DFT results

optB86b-vdW run on AlNi2Ti in No. 225 finished: volume = 12.6 Å³ per atom
HSE06+D3 run on cubic ETO finished: electronic permittivity = 7.18 [experiment: electronic permittivity 5.88 (perovskite, ceramic, 300 K, infrared reflectivity above phonon frequencies)]